Measurements on bulk CdF2 (Fm-3m) find a band gap of 8.0 eV (approximate). The (110) surface of fluorite cadmium fluoride (d_slab = 9.4 Å) was studied in LDA, where its calculated E_gap equals 2.85 eV.

Nitrogen incorporated on the oxygen sublattice in cuprous oxide [Pn-3m, #224] (1/8 substitution) was studied in revPBE (remark: doubtful: it includes the strain energy of another functional's geometry), where its ΔE_sub equals 2.48 eV.

Within PBEsol, a (001) film of CuZr2 (about 11 Å thick, with Hf for the outermost Zr) is found to have a net magnetization of 0.31 μB per atom.

In experiments on undoped CsF (Fm-3m), the band gap is 9.9 eV. The neutral fluorine self-interstitial in B1 cesium fluoride (32 atoms per supercell) was studied in vdW-DF-cx, where its calculated largest Eg near the Fermi energy equals 5.666 eV and its calculated electronic gap between occupied and empty levels equals 0.000 eV.

Within PBE+rVV10L, manganese incorporated on the iron sublattice (site 1 of 4) in Fe₇Co₄Ni₃ [P4/mmm, #123] (14.3% Mn substitution) is found to have a density of states within about 0.4 eV of the Fermi energy of 0.957 states/eV per atom, a near-EF spin polarization of -58.11 %, a cell spin magnetic moment of 29.16 μ_B and a maximum local spin moment of 3.302 μ_B.

Within LDA, NaH₃SeO₅ [Cc, #9] is found to have a me* of 0.62 m₀.

A 2D sheet of coccinite (mercuric iodide) (N = 5 layers) was studied in LDA, where its EA equals 5.02 eV.

PdNi3Si4 [P21/m] was studied in PET-OMat-S (machine-learned potential), where its arithmetic mean of the Voigt and Reuss shear moduli equals 57.03 GPa, its Young's modulus (Voigt–Reuss–Hill average) equals 152.6 GPa, its Hill-averaged Poisson ratio equals 0.338, its polycrystalline longitudinal elastic wave velocity vl equals 6.049 km/s, its S-wave velocity of the polycrystalline material equals 2.991 km/s and its Debye temperature ΘD from the average sound velocity equals 426.7 K.

Within PBE+D3(BJ), a neutral gallium monovacancy (5-fold site) in SrGa₂Al₂ [Imm2, #44] (25-atom host supercell, chemical potentials taken from the elemental phases) (remark: doubtful: it includes the strain energy of another functional's geometry) is found to have a formation energy E_f of 1.32 eV.

Within PBEsol, the (010) surface of Au₂Ag [Immm, #71] (d_slab = 6.1 Å) is found to have a surface energy σ of 1.17 J/m².

The (110) surface of Fe3Ni2 [C2/m] (7.5 Å film) was studied in PBEsol, where its surface energy σ equals 2.79 J/m².

Within PBEsol, a neutral S vacancy in CaSO4 [P6222] (36-atom cell) is found to have a cell spin magnetic moment of 2 μ_B.

The (100) surface of LaTeF [P4/nmm, #129] (d_slab = 6.4 Å) was studied in HSE06, where its VBM depth below vacuum equals 4.51 eV.

A neutral tantalum monovacancy in ordered Ta₀.₂₅Nb₀.₇₅C [Pm-3m, #221] (32-atom host supercell, chemical potentials taken from the elemental phases) was studied in PBE, where its formation energy E_f equals 4.65 eV.

Within PBEsol, LiAgCO₃ [P2₁, #4] is found to have a ρ of 4.289 g cm⁻³, an avg. NN distance rNN of 1.537 angstrom, a unit-cell parameter a of 3.137 angstrom, a cell length b of 9.042 angstrom, a c of 4.847 angstrom and a β (conventional cell) of 100.2 deg.

Within HSE03, ordered Al₀.₂In₀.₆Ga₀.₂P [Pm, #6] (remark: doubtful: it includes the strain energy of another functional's geometry) is found to have an energy of mixing ΔE_mix (reference states: In₄GaP₅ and Al₄GaP₅, both in space group R3m) of 6.071 meV/atom.

The (110) surface of NiCuAl₂ [P4/mmm, #123] (d_slab = 8.2 Å) was studied in PBEsol, where its density of states within about 0.2 eV of the Fermi energy equals 0.366 states/eV per atom.

Within PBEsol, the (110) surface of fcc Ir [Fm-3m] (4.1 Å film) (remark: doubtful) is found to have a density of states within about 0.2 eV of the Fermi energy of 1.814 states/eV per atom.

A neutral lutetium monovacancy in fluorite-type lutetium dihydride (in the hydrogen-rich limit, using a cell of 24 atoms) was studied in optB88-vdW, where its formation energy E_f equals 0.96 eV.

Within PBE, a neutral boron monovacancy in calcite-type iron borate [R-3c, #167] (40 atoms per supercell) is found to have a calculated largest Eg near the Fermi energy of 0.272 eV and a calculated electronic gap between occupied and empty levels of 0.272 eV.

Within PBE+D3(BJ), TiSnS₂Se₂ [P2/m, #10] is found to have an enthalpy of formation of -0.80 eV per atom.

A 2D sheet of SnSSe [P6₃mc, #186] (N = 2 layers) was studied in PBE+D3(BJ) (remark: doubtful), where its VBM depth below vacuum equals 6.33 eV.

Within WC, a neutral Ru vacancy in NbRu2Al [P4/mmm] (32-atom cell, from the pure elements) (remark: doubtful: it includes the strain energy of another functional's geometry) is found to have a formation energy E_f of 2.47 eV.

The (10-10) surface of Hf₃CN₂ [P6₃22, #182] (d_slab = 4.7 Å) was studied in r2SCAN, where its work function equals 3.90 eV.